[r²SCAN] Li2AgAsS4 in I-42m: atomic volume = 20.8 Å3/atom
[r²SCAN] cubic sodium antimonide, uniaxially strained by +1% along [001]: atomic volume = 25.8 Å3/atom; vs experiment: unstrained Na3Sb (P63/mmc): volume = 29.48 Å³/atom (diffraction)
[mBEEF] SrMgZnGa2 in I-4m2, -0.75% biaxial strain in the (110) plane: atomic volume = 21.7 Å3/atom
[GGA-PBEsol] Ni4SiGe in Imma: atomic volume = 11.6 Å3/atom